| Compound | Symmetry | System | Functional | Remark | Result | measured |
|---|---|---|---|---|---|---|
| O1-NiO2 | P-3m1 | - | DFT (LDA) | without LO-TO splitting | highest-frequency Γ mode without LO–TO splitting 663 1/cm | - |
| ordered Ge$_{1.5}$Si$_{1.5}$N$_{4}$ | #5 | - | MS2 | - | theoretical direct gap E$_{g}$,dir 3.252 eV | - |
| CdO$_{2}$Sn | #99 | - | r2SCAN+D3(BJ) | - | hole eff. mass (directional harmonic avg.) 0.735 m₀ | - |
| PbI2 | - | sheet | DFT-PBEsol | - | CBM depth below vacuum 3.9 eV | - |
| ordered Cd$_{0.5}$Zn$_{0.5}$Te | #115 | under uniaxial strain of +1.6% in the [001] direction | HSE06@PBE | - | theoretical bandgap energy 1.4 eV | - |
| AlHf$_{2}$N$_{3}$Ti$_{2}$ | #194 | biaxially strained by -1% in the (0001) plane | DFT-r2SCAN | - | length of lattice vector a 3.070 Å; unit-cell parameter c 24.14 Å; volumetric mass density 8.792 g/cm3; average distance from each atom to its closest neighbor 2.240 Å; shortest Hf–X distance (X in the first shell) 2.195 Å; maximum first-shell Hf–neighbour separation r$_{max}$ 2.248 Å | - |
| CRe$_{2}$ScSi | #63 | - | PET-OMat-S (machine-learned potential) | without LO-TO splitting | highest-frequency Γ mode without LO–TO splitting 929 1/cm | - |
| ordered Hg$_{0.5}$Cd$_{0.5}$S$_{0.5}$Te$_{0.5}$ | #156 | - | PET-OMAD-S (machine-learned potential) | - | lowest Γ-point phonon frequency excluding acoustic modes (imaginary reported as negative) 18.40 1/cm | - |
| O$_{9}$Sr$_{3}$Ti$_{2}$Zr | #123 | - | rigid-ion Morse (force field) | - | incompressibility 173 GPa | - |
| Bi$_{2}$GaTl | #123 | P = 1.5 GPa | DFT-PBE | - | cell volume per atom 29 Å³ per atom | - |
| Cd$_{4}$HfO$_{8}$Sn | #10 | biaxially strained by -0.5% in the (010) plane | DFT-PBE | - | maximum first-shell Cd–neighbour separation r$_{max}$ 2.650 Å; strain along the (010) plane normal 0.328 % | - |
| HfO$_{4}$Sn | #51 | biaxially strained by -4.5% in the (100) plane | DFT (LDA) | - | electron effective mass 0.77 m₀ | - |
| Cd$_{2}$MgS$_{3}$ | #186 | - | DFT (LDA) | - | theoretical bandgap energy 1.4 eV | - |
| PbSiGe2 | P-4m2 | - | optB86b-vdW | - | theoretical bandgap energy 0.0 eV | - |
| FePt$_{3}$ | #123 | P = 1.5 GPa | SevenNet-0 (machine-learned potential) | - | cell volume per atom 15 Å³ per atom | FePt3 (Pm-3m) at ambient pressure: volume = 14.42 Å³/atom (diffraction) |
| trigonal Ge$_{2}$Sb$_{2}$Te$_{5}$ | - | under uniaxial strain of -2% in the [11$\bar{2}$0] direction | rev-vdW-DF2 | - | strain-induced change in total energy 2.464 meV atom⁻¹; uniaxial stress σ (positive in tension) -1.326 GPa | - |
| ordered Mg$_{0.5}$Zn$_{0.5}$ | #187 | biaxially strained by +1.5% in the (0001) plane | DFT (LDA) | - | electronic density of states near the Fermi level (within about 0.2 eV) 0.304 states/eV per atom; average v$_{F}$ 11.26 10⁵ m/s; strain-induced change in total energy 2.547 meV atom⁻¹; mean in-plane normal stress in the tension-positive convention 1.496 GPa | - |
| 4H-CSi | - | biaxially strained by -1.2% in the (0001) plane | GW (G0W0@PBEsol) | - | theoretical direct gap E$_{g}$,dir 4.235 eV | unstrained CSi (cubic, F-43m): smallest direct gap = 6.0 eV (300 K) |
| Pb4S3Se | R-3m | -1% biaxial strain in the (0001) plane | DFT-PBEsol | - | strain along the (0001) plane normal 1.089 % | - |
| BrIn$_{2}$Ni$_{3}$P | #160 | - | DFT (LDA) | - | cell volume per atom 16 Å³ per atom | - |
| CrMgO$_{4}$ | #63 | under uniaxial strain of -2% in the [001] direction | DFT-PBEsol | - | length of lattice vector a 5.500 Å; length of lattice vector b 8.354 Å; unit-cell parameter c 6.234 Å; volumetric mass density 3.254 g/cm3; average distance from each atom to its closest neighbor 1.714 Å; shortest Mg–X distance (X in the first shell) 2.075 Å | CrMgO4 (Cmcm): a = 5.497, b = 8.368, c = 6.147 Å (diffraction, on the paper's own axes) |
| YCuTe2 | P3m1 | -1.2% biaxial strain in the (10-10) plane | PET-MAD-S 1.6+D3(BJ) (machine-learned potential) | - | cell volume per atom 27 Å³ per atom | - |
| GeSi3C4 | Pmm2 | at 2 GPa | rev-vdW-DF2 | - | electronic density of states near the Fermi level (within about 0.2 eV) 0.185 states/eV per atom | - |
| ordered IrGe$_{0.25}$Si$_{0.75}$ | #26 | - | SevenNet-0 (machine-learned potential) | - | lowest Γ-point phonon frequency excluding acoustic modes (imaginary reported as negative) 41.56 1/cm | - |